Calculated properties

## TaGa3 (space group I4/mmm)
PBEsol results
atomic volume: 15 Å3/atom
expt.: volume = 16.05 Å³/atom (diffraction)

## rhombohedral antimony (space group #166), under 2 GPa
PBEsol results
remark: doubtful
DOS near EF (about ±0.2 eV): 0.092 states/eV per atom
ħω_p (directional average): 2.955 eV

## zinc-blende tin carbide
PBEsol results
ν_VRH: 0.232
longitudinal acoustic velocity (polycrystalline average): 6.085 km s⁻¹
transverse acoustic velocity vT in polycrystalline form: 3.596 km s⁻¹
Debye temperature from elastic wave velocities: 471.2 K

## A15 Mo3Al (space group #223)
LDA results
atomic volume: 15 Å3/atom